DFT results

bixbyite In2O3 (space group Ia-3) was studied in vdW-DF3-opt2, where its formation energy equals -1.7 eV per atom. In the lab, it shows a formation enthalpy of -926 kJ/mol (C-M2O3 type, 298 K).
CsSbS2 (space group P2_1/c) was studied in PBE, where its formation energy equals -0.7 eV per atom.
rock-salt GdN was studied in revPBE+D3, where its formation energy equals -1.7 eV per atom. Experiment gives it a formation enthalpy of -331 kJ/mol (rock salt).
Within r²SCAN+D4, PrScO3 (space group Pnma) is found to have a formation energy of -3.8 eV per atom.
Within r2SCAN, beta-pyrochlore RbOs2O6 is found to have a formation energy of -1.3 eV per atom.
nine-layer rhombohedral BaRuO3 was studied in HSEsol, where its formation energy equals -2.0 eV per atom.
CaFeSi2O6 (space group C2/c) was studied in MS2, where its formation energy equals -2.6 eV per atom. In experiments on it, the formation enthalpy is -2844.2 kJ/mol (hedenbergite, 298 K).
Li3N (space group P6/mmm) was studied in BLYP, where its formation energy equals -0.5 eV per atom. Measurements on Li3N (P6/mmm) find a formation enthalpy of -166.1 kJ/mol (powder, high-temperature oxide melt drop solution calorimetry).
Within BLYP, Re2P (space group Pnma) is found to have a formation energy of -0.1 eV per atom.
Within vdW-DF2, rock-salt TiC (space group Fm-3m) is found to have a formation energy of -0.8 eV per atom. When TiC (Fm-3m) is measured, the formation enthalpy is -43.9 kcal/mol (cubic face-centered).
K2Au2SnS4 (space group P-1) was studied in r2SCAN, where its formation energy equals -0.8 eV per atom.
FeSiO3 (space group Pbca) was studied in r²SCAN0, where its formation energy equals -2.6 eV per atom. In experiments on it, the formation enthalpy is -2390.4 kJ/mol for Fe2Si2O6 (ferrosilite, 298 K).
Within r²SCAN+rVV10, corrected for spin-orbit coupling, IrSb3 (space group Im-3) is found to have a formation energy of -0.4 eV per atom. Experimentally, it has a formation enthalpy of -182 kJ/mol (powder, high-temperature direct synthesis calorimetry).
LaIr2 (space group Fd-3m) was studied in LDA, where its formation energy equals -0.7 eV per atom.
Within LDA, B33 HfPt (space group Cmcm) is found to have a formation energy of -1.1 eV per atom. Experimentally, it has a formation enthalpy of -226 kJ/mol (experimental value quoted from Gachon et al.).
Within revPBE, Li2EuGeS4 (space group I-42m) is found to have a formation energy of -1.2 eV per atom.
witherite (BaCO3) (space group Pnma) was studied in MS2, where its formation energy equals -2.3 eV per atom. In the lab, BaCO3 (Pnma) shows a formation enthalpy of -1219 kJ/mol (witherite, 298 K).
Within r²SCAN0, Cs2AgBiCl6 double perovskite (space group Fm-3m) is found to have a formation energy of -1.6 eV per atom.
AuCu3-type LuPt3 was studied in revPBE+D3, where its formation energy equals -1.0 eV per atom.
B2 ScRu (space group Pm-3m) was studied in BEEF-vdW, with its ensemble's spread, where its formation energy equals -0.6 eV per atom. In experiments on it, the formation enthalpy is -89 kJ/mol (give or take 0.023, by direct synthesis calorimetry).
Ba6Ge25 (space group P4132) was studied in r²SCAN0, where its formation energy equals -0.3 eV per atom.
ZrSnS3 (space group Pnma) was studied in r²SCAN+D3, where its formation energy equals -1.3 eV per atom.
MoI2 (space group Cmce) was studied in SCAN, where its formation energy equals -0.4 eV per atom. Experimentally, MoI2 (Cmce) has a formation enthalpy of -105 kJ/mol.
Within PET-OMATPES (a learned potential that was trained on r²SCAN), at its own relaxed structure and not DFT's, α-NbO2 (space group I41/a) is found to have a formation energy of -2.6 eV per atom. In experiments on NbO2 (I41/a), the formation enthalpy is -795.91 kJ/mol (298 K).
CsPbI2Br (space group Pnma) was studied in rev-vdW-DF2, where its formation energy equals -1.1 eV per atom.
rhombohedral LaAlO3 (space group R-3c) was studied in PBE+D3, where its formation energy equals -3.4 eV per atom. Measurements on it find a formation enthalpy of -3588 kJ/mol for La2Al2O6 (298 K).
orthorhombic perovskite SrPbO3 was studied in revPBE, where its formation energy equals -1.6 eV per atom. Experimentally, it has a formation enthalpy of -949.4 kJ/mol, or -1.968 eV/atom (powder, 298.15 K, isoperibol solution calorimetry in 6M HCl).
D88 Ti5Si3 was studied in revPBE+D3, where its formation energy equals -0.9 eV per atom. When it is measured, the formation enthalpy is -579.8 kJ/mol (298 K).
CoSn-type RhPb was studied in PET-OMATPES (a learned potential that was trained on r²SCAN), at its own relaxed structure and not DFT's, where its formation energy equals -0.1 eV per atom. When it is measured, the formation enthalpy is -0.171 eV/atom (high-temperature direct synthesis calorimetry).
Within optB88-vdW, BiPS4 (space group Ibca) is found to have a formation energy of -0.3 eV per atom.
Within PBE+U, LaVO4 (space group P2_1/c) is found to have a formation energy of -3.2 eV per atom.
δ-YH2 (space group Fm-3m) was studied in r2SCAN, where its formation energy equals -0.8 eV per atom. As measured, it has a formation enthalpy of -225 kJ/mol.